DFT results

Compound, Space group, Case, observed, Method, Average volume per atom [Å³ per atom]
LuGaN2, R-3m, -, -, PET-MAD-S 1.6 (machine-learned potential), 11.3
Ba3ZrTi2O9, P4/mmm, -0.5% biaxial strain parallel to (001), -, rigid-ion Morse (force field), 13.5
TiHfCN, P4/mmm, +0.75% biaxial strain parallel to (001), -, MACE-MPA-0 (machine-learned potential), 11.2
ordered Cd0.5Zn0.5O, Pmc2_1, under uniaxial strain of +2% in the [001] direction, -, RPBE, 15.0
Al3P2As, Imm2, -, -, DFT-LDA, 20.9
CoPd3Ni2, Amm2, +1% biaxial strain in the (001) plane, -, MACE-MPA-0 (machine-learned potential), 13.6
MgSO4 (magnesium sulfate), Cmcm, -, "volume 10.96 Å³/atom (4 K, diffraction)", PBEsol+U, 11.1
Sn2CO6, C222, -, -, PBEsol+D3(BJ), 16.1